DFT results

When tin incorporated on the arsenic sublattice (SnAs) in Th3P4-type Pa₃As₄ (on 1 of 16 sublattice sites) is calculated with r2SCAN, the ΔE_sub is 2.04 eV.

When silicon incorporated on the tin sublattice (SiSn) in Zn₂SnGeAs₄ in I4̄ (on 1 of 5 sublattice sites) is calculated with rev-vdW-DF2 (remark: doubtful: it includes the strain energy of another functional's geometry), the ΔE_sub is -0.03 eV.

When the KTlS (100) surface in P2₁/m (16.7 Å thin film) is calculated with LDA (remark: doubtful: it includes the strain energy of another functional's geometry), the surface energy γ is 0.25 J m-2.

We ran PET-OMat-S (machine-learned potential) on Cd₂Au₂InSn in P4̄m2 and found that its mixing energy relative to CdAuSn and CdAuIn in the F4̄3m structure is 2.259 meV/atom.

When a neutral zinc-on-scandium antisite (ZnSc) in Ca₃Sc₃ZnS₈ in R3̄m (vs. pure elements, 60 atoms/cell) is calculated with r2SCAN, the ΔEf is 3.34 eV.

When Ti substituting for Mn (site 1 of 5) in Mn14FeCo in P4/mmm (1 in 28) is calculated with MACE-MPA-0 (machine-learned potential), the ΔE_sub is -0.04 eV.

We ran PBEsol on iodine incorporated on the tellurium sublattice (ITe) (next to 2 Hg and 2 Mg) in Mg₂Cd₂HgTe₅ in Cm (on 1 of 15 sublattice sites) and found that its calculated maximum bandgap in the neighbourhood of the Fermi energy is 0.943 eV and its calculated energy separation between the highest filled and lowest empty states is 0.000 eV.

We ran HSE06 on the CaIrP (001) surface in P2₁3 (9.2 Å thin film) and found that its calculated energy gap is 0.00 eV.

We ran OFR2 on TiMoS₂SeTe in Pm and found that its average DOS within approximately ±0.4 eV of the Fermi level is 0.556 states/eV per atom.

We ran HSE06 on tin incorporated on the bismuth sublattice (SnBi) in a sheet of NiBi₂F₈ (on 1 of 6 sublattice sites) (remark: not the ground state; doubtful) and found that its CBM depth below vacuum is 5.25 eV.

We ran r2SCAN on a neutral W vacancy (site 1 of 7) in Ta4NbW11 in P-4m2 (32-atom cell) and found that its average outward displacement of the defect's nearest neighbors is -0.028 Å and its greatest distance moved by any host atom is 0.113 Å.

We ran PBEsol on TiNbO₄ in Pmma and found that its total magnetic moment per atom is 0.07 Bohr magnetons per atom.

We ran HSE06 on Co₅Ge₃ in P6₃/mcm (remark: doubtful: the run may have ended in a false, metastable or unconverged electronic or spin state) and found that its average DOS within approximately ±0.4 eV of the Fermi level is 0.205 states/eV per atom, its spin polarization near the Fermi level is -15.55 % and its largest local magnetic moment (spin contribution) is 1.620 μ_B.

When a neutral sulfur-on-tellurium antisite (STe) (site 2 of 5) in Cd₅ZnSTe₅ in P3m1 (vs. pure elements, 36 atoms/cell) is calculated with HSE06 (remark: doubtful: it includes the strain energy of another functional's geometry), the ΔEf is 0.01 eV.

We ran r2SCAN on a neutral vacancy on the yttrium sublattice (VY) (site 1 of 2) in Y₆As₅S in C2/m (vs. pure elements, 36 atoms/cell) and found that its ΔEf is 4.91 eV.

We ran DD-RSH-CAM on Mg substituting for Bi (site 1 of 2) in BiTaO4 in P-1 (1 in 4) (remark: doubtful: a hybrid seldom loses a moment, so this one has probably kept a false state from its start) and found that its calculated maximum bandgap in the neighbourhood of the Fermi energy is 3.548 eV, its calculated energy separation between the highest filled and lowest empty states is 0.000 eV, its total spin magnetic moment of the cell is 0.000 μ_B and its largest local magnetic moment (spin contribution) is 0.000 μ_B. In experiments on undoped BiTaO4 (P-1), the band gap is 3.06 eV (powder, UV-vis diffuse reflectance).

We ran TM on Pd₅CuSn₂ in Pbam and found that its average DOS within approximately ±0.4 eV of the Fermi level is 0.367 states/eV per atom.

We ran v2-sregTM on Ca₅LaN₄ in C2/m and found that its average DOS within approximately ±0.2 eV of the Fermi level is 0.251 states/eV per atom.

When zinc incorporated on the aluminum sublattice (ZnAl) in Pt₅AlSi in P4/mmm (on 1 of 4 sublattice sites) is calculated with HSE06 (remark: doubtful), the ΔE_sub is 1.71 eV.

When Sr₂Pd₂Ga in Fdd2 is calculated with PET-OMAD-S (machine-learned potential), the G_VRH is 21.79 GPa, the Young's modulus E in the Hill approximation is 57.41 GPa, the VRH Poisson's ratio is 0.318, the isotropic aggregate VP is 3.542 km s⁻¹, the transverse elastic wave velocity in the polycrystal is 1.831 km s⁻¹ and the Debye characteristic temperature from elastic data is 213.4 K.

When a neutral vacancy on the arsenic sublattice (VAs) in Na₂ThAs₂ in P3̄m1 (45-atom supercell) is calculated with PBEsol (remark: doubtful), the total spin magnetic moment of the cell is 0.311 μ_B and the largest local magnetic moment (spin contribution) is 0.014 μ_B.

We ran HSE06 on Ta₃Cu₂Al₃ in P3m1 and found that its calculated energy gap is 0.00 eV.

When the MgBe₂Se₃ (010) surface in Cc (17.3 Å thin film) is calculated with r2SCAN, the surface energy γ is 0.52 J m-2.

When Mn₆Rh₅Pd in Cmmm is calculated with PBEsol, the lowest Γ-point phonon frequency excluding acoustic modes (imaginary reported as negative) is 106.0 cm-1.